First-principles data

- MnBiS2Cl in Pnma, no. 62: MACE-MPA-0 (machine-learned potential) (remark: not the ground state) volume 23.5 Å³ per atom; vs experiment: volume = 22.68 Å³/atom (diffraction)